Calculated properties

Ga4InP2As3 (R3m), at 2 GPa by DFT (r2SCAN) -> lowest optical phonon at the zone centre (negative if imaginary) 42.90 cm⁻¹
Rb4Se3S (P3m1) by DFT (LDA) -> bulk modulus 18 GPa
Sc3Na2CsSe6 (Cm) by LAK -> calculated band gap 2.01 eV
Cu2Sb-type MnAlGe (P4/nmm) by DFT-PBEsol -> volume 14.4 Å³/atom [measured: volume 15.15 Å³/atom (diffraction)]
CaLa2GeN (P4/mmm) by DFT-PBEsol (remark: without LO-TO splitting) -> highest zone-center phonon 345 cm-1
ZnHg2BeTe4 (Pmm2) by r²SCAN+rVV10+SOC -> formation energy -0.30 eV/atom
CuSbS4 (C2/c) by r²SCAN+D4 -> formation energy -0.06 eV/atom
BaAl2O4 (P6322) by DFT (r2SCAN) -> lattice constant a 5.204 Å, lattice constant c 8.894 Å, density 4.065 g/cm³, mean distance to the nearest neighbour 1.910 Å, mean distance from Al to its 4 nearest neighbours 1.749 Å [measured: a = 5.22, c = 8.78 Å (H2_8); BaAl2O4 (P63): density 3.99 g/cm³]
Pt2TaS2Se4 (P3m1) by rev-vdW-DF2 -> density of states within about 0.2 eV of the Fermi level 0.272 states/eV per atom
Fe3S4 (triiron tetrasulfide) (Fd-3m) by HSE12 (remark: doubtful) -> magnetic moment 0.30 μB/atom
SrAl2Te4 (P4/nbm) by hybrid DFT (HSE06) -> calculated smallest direct gap 2.203 eV
Zn2Cd4Se3STe2 (C2) by B1WC (remark: doubtful: it includes the strain energy of another functional's geometry) -> energy of mixing from Cd2ZnS2Te and Cd2ZnSe2Te in the Imm2 structure 1.251 meV/atom
Y2O2Te (I4/mmm), +0.8% biaxial strain in the (110) plane by DFT-PBEsol -> strain normal to the (110) plane -0.412 %
HgNa2Te2 (P21/m), on the lattice of In2HgTe2 by AM05 -> density of states within about 0.2 eV of the Fermi level 0.614 states/eV per atom
Cu2AuPd5 (I4/mmm) by rev-vdW-DF2 (remark: doubtful: it includes the strain energy of another functional's geometry) -> formation energy -0.07 eV/atom
Pb3S2Se (C2/c), -1.6% biaxial strain in the (001) plane by HISS+SOC -> volume 26.7 Å³/atom
kesterite ZnCu2GeTe4 by SevenNet-l3i5 (machine-learned potential) (remark: without LO-TO splitting) -> highest zone-center phonon 209 cm-1
HfO2 (hafnium dioxide) (P42/nmc) by DFT (r2SCAN) (remark: doubtful: two programs disagree under PBEsol) -> static dielectric constant 120.5 [measured: HfO2 (phase not stated): static permittivity 25 (298 K)]
In3ZrHf2Mg6 (C2/m) by SevenNet-0 (machine-learned potential) -> bulk modulus 68 GPa
PdTiZr (P4/nmm) by DFT-PBEsol -> bulk modulus 143 GPa
In7N2P4As (R3m), -2.25% uniaxial strain along [11-20] by DFT (r2SCAN) -> lattice constant a 4.020 Å, lattice constant c 69.63 Å, density 5.355 g/cm³, mean distance to the nearest neighbour 2.388 Å, shortest distance from P to its first shell of neighbours 2.493 Å, longest distance from P to its first shell of neighbours 2.549 Å
Sn2Zn2Cu4Se7S (P1) by DFT (r2SCAN) -> lowest optical phonon at the zone centre (negative if imaginary) 43.17 cm⁻¹
Ag2AcBSe3S (P1) by hybrid DFT (HSE06) -> calculated band gap 1.18 eV
Pb3PtSeTe3 (R3m) by r²SCAN+rVV10 -> density of states within about 0.2 eV of the Fermi level 0.428 states/eV per atom